r2SCAN+rVV10 gives BrI5Pd2 [P-1] a heat of formation of -0.21 eV atom⁻¹.
r2SCAN+rVV10 predicts that Hg3Au2S4 [Pban] has a net magnetic moment μ of 0.00 μB per atom.
r2SCAN+rVV10 predicts that TlBr [F-43m] has a net magnetic moment μ of 0.00 μB per atom.
r2SCAN predicts that the (100) surface of AsCuNa2 [Cmcm] has a valence band maximum below the vacuum level of 2.41 eV.
r2SCAN gives LiRu2Sn [Fm-3m] a heat of formation of 0.06 eV atom⁻¹.
r2SCAN predicts that LiCuHgBr4 [I-4] has a net magnetic moment μ of 0.00 μB per atom.
HSE06 gives ClHg2O [C2/c] a calculated Eg (direct) of 2.83 eV, a mass density of 8.92 g/cm3 and a formation energy with respect to competing phases of 23 meV atom⁻¹. Experiment gives it a density of 9.31 g/cm³ (terlinguaite, X-ray).
PBE gives Ni7P10Si2 [C2/m] a net magnetic moment μ of 0.00 μB per atom.
PBE predicts that AuBaGdSe3 [Cmcm] has a mass density of 7.31 g/cm3, a formation energy with respect to competing phases of 7 meV atom⁻¹ and a crystal binding energy relative to isolated atoms of 4.28 eV atom⁻¹.
r2SCAN predicts that B2IrSc [Pnma] has a calculated band-gap energy of 0.00 eV.
r2SCAN predicts that Be7Hf3Ni2 [R-3m] has a heat of formation of -0.24 eV atom⁻¹.
r2SCAN predicts that K3O8V [I-42m] (no spin) has a calculated Eg (direct) of 1.64 eV.
r2SCAN predicts that F2OPb2 [P-3m1] has an average volume per atom of 17.4 Å³/atom. As measured, F2OPb2 (P42/nmc) has a volume of 19.02 Å³/atom (diffraction).
r2SCAN+rVV10 gives Li8Hg3S6 [C2] a heat of formation of -1.08 eV atom⁻¹.
r2SCAN gives GdCuAl [P-62m] a bulk modulus K of 85 GPa.
r2SCAN+rVV10 gives Cl4CuLi [P-1] a heat of formation of -1.05 eV atom⁻¹.
r2SCAN predicts that AlB2NaO5 [Cc] has a calculated Eg (direct) of 5.63 eV.
r2SCAN predicts that Mn5PSi2 [I4/mcm] has a largest atomic magnetic moment of 3.09 μ_B, a μ_0M_s of 0.00 T, a magnitude of the spin polarisation P at the Fermi energy of 0.0 % and a ferromagnetic stabilization energy relative to the lowest competing magnetic order of -24 meV per magnetic atom.
PBE predicts that B2BeC2 [I-42d] has an average volume per atom of 6.3 Å³/atom.
PBE predicts that Y2In [Pnma] has a net magnetic moment μ of 0.00 μB per atom.
r2SCAN predicts that GdNi2Si2 [I4/mmm] has a net magnetic moment μ of 0.00 μB per atom.
r2SCAN gives MgSn2F6 [C2/c] a net magnetic moment μ of 0.00 μB per atom.
r2SCAN+rVV10 predicts that Br12Mo2W [P-31m] has an average volume per atom of 28.4 Å³/atom.
r2SCAN predicts that CMg4N4 [P2/m] has a heat of formation of -0.66 eV atom⁻¹.
PBE gives BC3Sc [Pmc21] a heat of formation of -0.24 eV atom⁻¹.
r2SCAN gives Ga2Ru [Fddd] a mass density of 9.51 g/cm3 and a crystal binding energy relative to isolated atoms of 4.43 eV atom⁻¹.
r2SCAN+rVV10 predicts that Na3Al2Sn2Bi [Cmcm] has a heat of formation of -0.24 eV atom⁻¹.
r2SCAN+U gives CaCo3(P2O7)2 [P21/c] a net magnetic moment μ of 0.00 μB per atom.
PBE predicts that pyrite-type OsS2 [Pa-3] has an average volume per atom of 15.1 Å³/atom. Measurements on it find a volume of 14.79 Å³/atom (diffraction).
r2SCAN gives B2CaGd4O10 [P-1] an average volume per atom of 13.6 Å³/atom.
r2SCAN predicts that O3U [Pnma] has an average volume per atom of 14.0 Å³/atom. Experimentally, O3U (Pm-3m) has a volume of 18.06 Å³/atom (diffraction).
r2SCAN predicts that ErNi4As2 [P42/mnm] has a dissimilarity of the filled nickel d states to those of palladium of 0.60 eV.